| Formula | Space group | System | Method | Remark | Result | expt. |
|---|---|---|---|---|---|---|
| AlGaO3 | R3c | -1% biaxial strain in the (11-20) plane | PBE+D3 | - | E(ε) − E(0) 2.472 meV per atom; average in-plane stress (σxx + σyy)/2 (tensile > 0) -4.278 GPa | - |
| orthorhombic HfZrSn₂O₈ | Pmmm | - | HSEsol | - | calculated Eg (direct) 3.271 eV | - |
| Sc2GaAlO6 | Cm | - | mBJ | - | calculated Eg (direct) 5.646 eV | - |
| Sr2TiSi2O8 | P4bm | - | SevenNet-l3i5 (machine-learned potential) | - | ΔEf -3.00 eV per atom | - |
| cubic BaTiO₃ | Pm3̄m | +2% [111] uniaxial strain, lateral dimensions fixed | PET-MAD-S 1.6 (machine-learned potential) | - | E(ε) − E(0) 5.119 meV per atom; σ_uniaxial (tensile > 0) 6.355 GPa | - |
| rhombohedral Mg₂Cu₃Zn | R3̄m | - | MACE-MPA-0 (machine-learned potential) | - | VRH shear modulus G 41.50 GPa; modulus of elasticity (Hill average) 106.4 GPa; elastic stiffness c11 141.9 GPa; elastic stiffness c12 51.13 GPa; elastic stiffness c13 49.12 GPa; elastic stiffness c33 150.6 GPa | - |
| monoclinic ordered Mg₀.₃₇₅Zn₀.₆₂₅O | Pm | under uniaxial strain of +1% in the [001] direction | r2SCAN meta-GGA | - | average volume per atom 11.9 A^3/atom | - |
| rhombohedral BiFeO₃ | R3c | under uniaxial strain of +2% in the [0001] direction | MACE-MPA-0 (machine-learned potential) | - | average volume per atom 13.3 A^3/atom | unstrained BiFeO3 (R3c): volume = 12.47 Å³/atom (295 K, diffraction) |
| orthorhombic GaBN₂ | Pmm2 | at the lattice parameters of AlBN₂ | r2SCAN meta-GGA | doubtful | hole effective mass mh* harmonically averaged over directions 0.726 mₑ | - |
| trigonal InNO₄ | P3₁21 | - | MACE-MPA-0 (machine-learned potential) | - | elastic stiffness c44 53.37 GPa; Poisson's ratio (Hill) 0.292; longitudinal wave velocity of the polycrystalline aggregate 5.784 km s⁻¹; isotropic aggregate VS 3.137 km s⁻¹; Debye temperature ΘD from the average sound velocity 474.8 K | - |
| NaCl-type SrS | - | under biaxial strain of +3.6% in the (110) plane, other dimensions fixed | DFT (PBE) | - | calculated VBM–CBM gap 2.54 eV | unstrained SrS (Fm-3m): band gap = 4.1 eV (298 K) |
| Hf2SnSiO8 | Cmm2 | +0.75% biaxial strain in the (010) plane | DFT (PBE) | - | electron effective mass m* 0.43 mₑ | - |
| V2CO | R-3m | - | DFT-LDA | - | average volume per atom 8.8 A^3/atom | - |
| tetragonal YScN₂ | P4/mmm | under uniaxial strain of +2% in the [110] direction | SevenNet-0 (machine-learned potential) | - | softest optical mode frequency at q = 0 (negative if unstable) 115.0 cm^-1 | - |
| tetragonal Ba₃HfNb₂O₉ | P4/mmm | - | DFT (PBE) | - | average volume per atom 14.3 A^3/atom | - |
| monoclinic Mn₃WP₂As₂ | Pm | - | r2SCAN meta-GGA | - | calculated VBM–CBM gap 0.00 eV | - |